[vdW-DF2] Na₂Ti₂Sb₂O [I4/mmm, tetragonal]: E_form = -1.15 eV/atom
[BLYP] Ti₂InC MAX phase: isotropic modulus of rigidity = 83.6 GPa, polycrystalline elastic modulus E = 201 GPa, effective isotropic Poisson ratio = 0.202, elastic tensor component C11 = 252 GPa, elastic tensor component C12 = 60.3 GPa, elastic tensor component C13 = 45.7 GPa
[SCAN] tetragonal CsPb2Br5 [I4/mcm]: isotropic modulus of rigidity = 9.19 GPa, polycrystalline elastic modulus E = 23.0 GPa, effective isotropic Poisson ratio = 0.252, elastic tensor component C11 = 32.9 GPa, elastic tensor component C12 = 20.7 GPa, elastic tensor component C13 = 8.3 GPa
[HSE06] Dy3Ga5O12 [Ia-3d], on the HSE06+D3 structure: ion-clamped dielectric constant = 3.67
[r²SCAN+rVV10] rocksalt lead telluride [Fm-3m, cubic]: ε(0) = 253.0 [measured: static permittivity = 425 (300 K)]
[PBE+D3] Mn₁₅Si₂₆ [I-42d, tetragonal]: E_form = -0.56 eV/atom
[HSE06, Reuss's bound, as under hydrostatic pressure] PdCrO₂ delafossite: bulk elastic modulus = 181 GPa
[MS2] Ni₃TeO₆ (nickel orthotellurate) [R3, rhombohedral]: E_form = -1.15 eV/atom [measured: formation enthalpy = -1265 kJ/mol (powder, 298 K, transpiration vapour pressure)]
[HSE06] trigonal lithium hexafluorozirconate: cell volume per atom = 11.2 Å³/atom [measured: volume = 11.09 Å³/atom (diffraction)]
[r²SCAN+rVV10 with independent particles and HSE06's gap] fluorite-type strontium chloride [Fm-3m, cubic], after r2SCAN+rVV10 structural relaxation: ion-clamped dielectric constant = 2.87 [measured: electronic permittivity = 2.86 (Lorentz-oscillator analysis of infrared reflectivity)]
[PBE0] Na₂B₈O₁₃ (disodium octaborate) [P2₁/c, monoclinic]: cell volume per atom = 10.9 Å³/atom [measured: volume = 10.47 Å³/atom (diffraction)]
[PET-MAD (a learned potential that was trained on r²SCAN), at its own relaxed structure and not DFT's] PbCl2-type ThS2 [Pnma]: E_form = -2.34 eV/atom [measured: formation enthalpy = -149.3 kcal/mol (298 K, emf)]
[r²SCAN+D3] K3Ta2AsSe11 [Cc]: E_form = -0.85 eV/atom
[r²SCAN+rVV10] A15 Ti₃Ir [Pm-3n, cubic]: E_coh = 6.19 eV/atom
[MS2] Sc₅Ge₃ [P6₃/mcm, hexagonal]: E_form = -0.88 eV/atom
[revPBE+D3] rocksalt calcium telluride [Fm-3m, cubic]: cell volume per atom = 30.7 Å³/atom [measured: volume = 31.93 Å³/atom (diffraction)]
[r²SCAN+D4] L12 Zr₃Al: cell volume per atom = 20.9 Å³/atom [measured: volume = 21.18 Å³/atom (diffraction)]
[revPBE] EuPO4 [P21/c]: Eu spin magnetic moment ms = 6.12 Bohr magnetons
[HSE06] Ag8SnSe6 [Pmn21] (remark: it relaxed far from the starting structure): E_form = -0.25 eV/atom [measured: formation enthalpy = -320.4 kJ/mol (EMF with Ag4RbI5 solid electrolyte)]
[PBE0] hexagonal Mn3Ge [P63/mmc]: E_form = -0.08 eV/atom
[HSE06] CuCrO2 [R-3m] (remark: the highest polar mode's): zone-center TO phonon frequency = 692 cm-1
[PBEsol] rocksalt rubidium bromide, after r2SCAN+rVV10 structural relaxation (remark: on the structure from r²SCAN+rVV10, of the electrons alone, at long wavelengths): index of refraction = 1.61, Δn = 0.000 [measured: refractive index = 1.553 (powder, at 589 nm, grain immersion in white light)]
[r2SCAN] monoclinic perovskite bismuth manganite [C2/c, monoclinic] (remark: the same as without the splitting, since it is a metal in r²SCAN): ω_max(Γ) with LO-TO splitting = 549 cm-1
[AM05] bismuthinite (bismuth sulfide) [Pnma, orthorhombic]: bulk elastic modulus = 27 GPa [measured: bulk modulus = 36.6 GPa]
[SCAN] Pr₂Te₄O₁₁ [C2/c, monoclinic]: cell volume per atom = 15.5 Å³/atom [measured: volume = 15.30 Å³/atom (diffraction)]
[r2SCAN] rhombohedral lanthanum aluminate [R-3c, rhombohedral]: a-axis lattice constant = 5.366 Å, c-axis lattice parameter = 13.105 Å [measured: a = 3.792 Å (pseudocubic perovskite, single crystal, pseudocubic cell)]
[LAK] LiBa₄Ga₅Se₁₂ [P-42₁c, tetragonal], after r2SCAN+rVV10 structural relaxation: calculated band-gap energy = 2.82 eV
[RPBE] B2 rhodium aluminide: a-axis lattice constant = 3.020 Å [measured: a = 2.986 Å (CsCl type)]
[B3LYP] hexagonal tantalum diboride: E_form = -0.56 eV/atom [measured: formation enthalpy = -188.7 kJ/mol (298 K, fluorine bomb calorimetry)]
[optB88-vdW] calciotantite (CaTa₄O₁₁): cell volume per atom = 13.1 Å³/atom [measured: volume = 12.84 Å³/atom (diffraction)]
[r²SCAN0] galaxite (manganese aluminate) (remark: in its own antiferromagnetic order): total magnetic moment per atom = 0.00 μB per atom
[B3LYP] beta-cadmium tellurite: a-axis lattice constant = 7.792 Å, unit-cell parameter b = 14.604 Å, c-axis lattice parameter = 11.399 Å [measured: a = 7.458, b = 14.522, c = 11.046 Å (293 K, diffraction, on the paper's own axes)]